DFT results

Q: What does LDA give for PtS2SnTe2 (P3m1, trigonal) (remark: doubtful: it includes the strain energy of another functional's geometry)?
A: The E_f is -0.40 eV atom⁻¹.

Task: estimate the r²SCAN result for Lu substituting for La (LuLa) in Co2La (P6/mmm, hexagonal) (1/8 substitution).
Answer: DOS within ~0.4 eV of E_F 0.685 states/eV per atom, spin polarization P close to the Fermi level -22.47 %, net spin magnetic moment per cell 18.76 μB and largest single-site spin moment (m_max) 1.612 μB

Q: What does HSE06 give for the (0 0 1) facet of AuZn5 (P2_1/m, monoclinic) (film thickness 11.3 Å)?
A: The calculated bandgap is 0.00 eV.

Q: What does PBEsol give for the (110) surface of MoCo2Al (P4/mmm) (3.8 Å film)?
A: The work function is 4.65 eV.

Task: estimate the HISS result for Ru substituting for Si (site 2 of 2) in SiSe2 (P21/c) (1 in 8).
Answer: calculated gap between the highest occupied and lowest unoccupied levels 1.237 eV

Q: What does HSE06 give for the (0 1 0) facet of Cu2GeS3 (Cmc2_1, orthorhombic) (film thickness 9.6 Å)?
A: The EA is 3.87 eV.

Q: What does rev-vdW-DF2 give for SrCu2Sn (P63/mmc) (remark: without LO-TO splitting)?
A: The ω_max(Γ) is 184 cm⁻¹.

Task: estimate the r2SCAN+rVV10 result for Cd substituting for Ga (CdGa) in Ga3O14SbSi2Sr3 (P321, trigonal) (1/6 substitution).
Answer: net spin magnetic moment per cell 1 μB and largest single-site spin moment (m_max) 0.222 μB

Task: estimate the PBE0 result for kesterite Cu2ZnGeS4 (I-4).
Answer: calculated largest gap near E_F 2.698 eV and calculated gap between the highest occupied and lowest unoccupied levels 2.698 eV
When it is measured, the band gap is 2.07 eV (300 K, optical transmission).

Task: estimate the r²SCAN result for the (11-20) facet of Cl6LiPbRb (P312, trigonal) (film thickness 9.9 Å).
Answer: EA 6.30 eV

Task: estimate the r²SCAN result for the (11-20) surface of Hg2Zn2SeTe3 (P3m1) (8.7 Å film).
Answer: VBM depth below vacuum 5.53 eV

Task: estimate the r²SCAN result for Sb substituting for Te (SbTe) (site 3 of 4) in Cd5MgS2Te4 (P3m1, trigonal) (1/12 substitution).
Answer: unit-cell parameter a 4.449 Å, cell parameter along the c axis 21.99 Å, avg. dopant–NN distance (4 neighbors) 2.761 Å and per-atom volume change ΔV/V_0 -0.178 %

Q: What does r²SCAN give for Sn substituting for Ga (SnGa) in GaGeMn (P4/nmm, tetragonal) (1/8 substitution)?
A: The unit-cell parameter a is 4.070 Å, the cell parameter along the c axis is 5.927 Å, the avg. dopant–NN distance (9 neighbors) is 2.828 Å and the per-atom volume change ΔV/V_0 is 2.251 %.

Q: What does PET-OMat-S (machine-learned potential) give for Fe substituting for Ni (FeNi) in CuNiPd6 (P4/mmm, tetragonal) (1/4 substitution)?
A: The substitution energy E_sub is -0.58 eV.

Q: What does PBEsol give for Lu substituting for Zr (LuZr) in monoclinic O2Zr (with 25% lutetium)?
A: The net spin magnetic moment per cell is 0.984 μB and the largest single-site spin moment (m_max) is 0.223 μB.

Q: What does r²SCAN give for BaAg2SiS2Te2 (C2)?
A: The volume per atom is 27.7 Å³/atom.

Task: estimate the PBEsol result for a (100) film of Hf2Te (about 8 Å thick, with Ti for the outermost Hf).
Answer: mean nearest-neighbour (NN) spacing 2.832 Å, out-of-plane distance between the outermost atoms 5.248 Å and d_NN between a substituted site and the rest of the film 2.787 Å

Q: What does PBEsol give for the (001) surface of ScPdIn2 (Cmcm) (14.5 Å film)?
A: The work function is 4.06 eV.

Task: estimate the r2SCAN-L result for InRuSn (P4/mbm, tetragonal).
Answer: DOS within ~0.4 eV of E_F 0.566 states/eV per atom

Task: estimate the r²SCAN result for B substituting for N (B_N) in CIn2NV4 (P-3m1, trigonal) (1/4 substitution).
Answer: DOS within ~0.4 eV of E_F 0.707 states/eV per atom

Q: What does HSE06 give for the (1 0 0) facet of Mo2NiRu (I4/mmm, tetragonal) (film thickness 5.7 Å)?
A: The DOS within ~0.2 eV of E_F is 0.700 states/eV per atom.

Task: estimate the r²SCAN result for the neutral Pd self-interstitial (Pd_i) in Li2O6PdTe (R3, rhombohedral) (40 atoms per supercell, pure elements as reference).
Answer: ΔE_f 3.37 eV

Task: estimate the SevenNet-0 (machine-learned potential) result for BaSiO3 (R-3m).
Answer: compression modulus 124 GPa

Q: What does r²SCAN give for Ti substituting for Y in γ-Y2Si2O7 (P21/c) (1 in 8)?
A: The unit-cell parameter a is 4.679 Å, the unit-cell parameter b is 10.74 Å, the cell parameter along the c axis is 5.547 Å, the avg. dopant–NN distance (6 neighbors) is 2.103 Å and the per-atom volume change ΔV/V_0 is -2.305 %.

Q: What does HSE06 give for CoNi3Pd3 (Imm2, orthorhombic)?
A: The calculated bandgap is 0.00 eV.

Task: estimate the PET-OMat-S (machine-learned potential) result for Al2Y (I4_1/amd, tetragonal).
Answer: volume per atom 20.4 Å³/atom

Task: estimate the r2SCAN+rVV10 result for N substituting for O (NO) (4-fold site) in BaCoO8Se2 (R-3, rhombohedral) (1/24 substitution).
Answer: calculated largest gap near E_F 1.309 eV and calculated gap between the highest occupied and lowest unoccupied levels 0.000 eV

Q: What does rVV10 give for Ga2Mn2Se5 (P-3m1, trigonal) (remark: not the ground state; doubtful)?
A: The spin polarization P close to the Fermi level is -0.22 %.

Task: estimate the PET-OMat-S (machine-learned potential) result for Hf2N2Ti (C2/m, monoclinic).
Answer: compression modulus 199 GPa

Task: estimate the PBEsol result for Pd substituting for Au (site 1 of 2) in AuIn2 (P31m) (1 in 9).
Answer: substitution energy E_sub -0.61 eV

Task: estimate the HSE06 result for As substituting for S (AsS) in Hg3STe2 (I-4m2, tetragonal) (1/5 substitution) (remark: doubtful).
Answer: net spin magnetic moment per cell 3 μB

Task: estimate the DD-PBE0 result for the neutral S self-interstitial (S_i) in HfSSe3Zr (P-3m1, trigonal) (48-atom simulation cell).
Answer: calculated largest gap near E_F 0.831 eV and calculated gap between the highest occupied and lowest unoccupied levels 0.831 eV